| crystal | space group | case | method | remark | result | experiment |
|---|---|---|---|---|---|---|
| In5N2P3 | Cm | - | DFT-PBEsol | doubtful: it relaxed to a cell whose proportions differ from the given one's by over 8% | mean atomic volume 21.2 A^3/atom | - |
| WReS4 | - | sheet | DFT-PBEsol | - | vacuum work function 4.35 eV | - |
| Rb2InNiF6 | Fm-3m | - | PBE+U | - | largest local spin magnetic moment μ_spin 1.770 μ_B | - |
| lithium tetrabromogallate | Cmmm | - | LDA (VWN) | - | harmonic average of the effective mass of holes over crystal directions 1.035 m0 | - |
| Ge3Si | P3m1 | (0001) plane strained biaxially by -0.75% | DFT-PBEsol | - | strain-induced change in total energy 1.464 meV atom⁻¹; average in-plane stress (tensile positive) -1.437 GPa | - |
| CoPdF4 | Cmmm | - | DFT-PBE | - | mean atomic volume 13.2 A^3/atom | - |
| O3-potassium chromium disulfide | - | - | AM05 | - | magnetic moment 0.75 μB/atom | - |
| SnSiO4 | I4_1md | (001) plane strained biaxially by -1.2% | rigid-ion Morse (force field) | - | mean atomic volume 10.0 A^3/atom | - |
| kappa-carbide Fe3AlC | - | - | DFT-PBE | - | magnetic moment 0.60 μB/atom | - |
| rutile VO2 | P42/mnm | at 6 GPa | DFT-PBEsol | - | magnetic moment 0.33 μB/atom | - |
| β-iron monoboride | - | (001) in-plane biaxial strain of +2%, no out-of-plane cell relaxation | DFT-PBE | doubtful | strain-induced change in total energy 12.22 meV atom⁻¹ | - |
| PtNi3Si4 | R3 | - | WC | - | average DOS within approximately ±0.2 eV of the Fermi level 0.404 states/eV per atom | - |
| GaYO3 | P3m1 | - | MACE-MPA-0+D3(BJ) (machine-learned potential) | - | heat of formation -2.75 eV/atom | - |
| CuVOF4 | P2_1/c | - | DFT (r2SCAN) | - | largest local spin magnetic moment μ_spin 0.890 μ_B | - |
| Ag3In | Pm-3m | lattice fixed to that of Cd3In | DFT-PBEsol | without LO-TO splitting | highest phonon wavenumber at q = 0 (without LO–TO splitting) 74 cm⁻¹ | - |
| RhIrO4 | Cmmm | at 16 GPa | DFT-PBEsol | - | lattice constant a 6.171 Å; unit cell dimension b 6.208 Å; c-axis lattice parameter 3.090 Å; crystallographic density Dx 10.08 g/cm³; mean nearest-neighbour (NN) spacing 1.907 Å; shortest Ir–neighbor distance in the first coordination shell 1.893 Å | - |
| Zr5TiN6 | Pmmm | -3% biaxial strain in the (001) plane | PET-OMat-S (machine-learned potential) | - | mean atomic volume 11.3 A^3/atom | - |
| Cu3Hg3P4 | P-43m | - | DFT-PBE | - | average DOS within approximately ±0.2 eV of the Fermi level 0.637 states/eV per atom | - |
| B2 NiMn | Pm-3m | +2% biaxial strain in the (001) plane, other dimensions held | DFT-PBE | - | mean nearest-neighbour (NN) spacing 2.563 Å; shortest Mn–neighbor distance in the first coordination shell 2.563 Å; longest Mn bond length in the first coordination shell 2.563 Å | - |
| WAl12 | Im-3 | - | DFT-PBEsol | - | mean atomic volume 16.5 A^3/atom | - |
| PbGe2C | P3m1 | under 1 GPa | DFT (r2SCAN) | - | average DOS within approximately ±0.2 eV of the Fermi level 0.458 states/eV per atom | - |
| tungsten mononitride | P6_3/mmc | - | DFT (r2SCAN) | - | average DOS within approximately ±0.2 eV of the Fermi level 0.379 states/eV per atom | - |
| cubic yttrium oxyfluoride | F-43m | - | SevenNet-l3i5 (machine-learned potential) | - | heat of formation -3.80 eV/atom | YOF (R-3m): formation enthalpy -4.266 eV/atom (powder, 298 K, oxide melt drop solution calorimetry) |
| Fe2As | P4/nmm | - | DFT (LDA) | doubtful: it includes the strain energy of another functional's geometry | heat of formation -0.17 eV/atom | - |
| KMgBi | P4/nmm | - | DFT-PBEsol | - | bulk modulus K 22 GPa | - |
| caesium hafnium iodide | Fm-3m | - | DFT-PBEsol | - | mean atomic volume 42.5 A^3/atom | volume 43.46 Å³/atom (diffraction) |
| Fe2Co2Pd3Ni | P2/m | (001) in-plane biaxial strain of +1.6%, no out-of-plane cell relaxation | PET-OMat-S (machine-learned potential) | - | strain-induced change in total energy 8.044 meV atom⁻¹; average in-plane stress (tensile positive) 6.019 GPa | - |
| α-magnesium sulphate | - | sheared by +5.4% between the [010] and [100] axes | PBE+D3(BJ) | - | CBM effective mass 0.49 m0 | - |
| dicopper tin trisulfide | Cm | uniaxial strain ε = -1% along [100] | DFT (r2SCAN) | - | longest S bond length in the first coordination shell 2.523 Å; mean ε_trans 0.359 % | - |
| KCo2In9 | P6/mmm | - | PET-MAD-S 1.6 (machine-learned potential) | - | mean atomic volume 23.4 A^3/atom | volume 23.63 Å³/atom (293 K, diffraction) |
| antimony(III) telluride | C2/c | - | r2SCAN+D3(BJ) | - | shortest interatomic distance involving Sb 2.895 Å | - |
| TiMoH | Cm | - | revPBE | - | average DOS within approximately ±0.2 eV of the Fermi level 0.764 states/eV per atom; Fermi-surface average of vF 3.381 10⁵ m/s | - |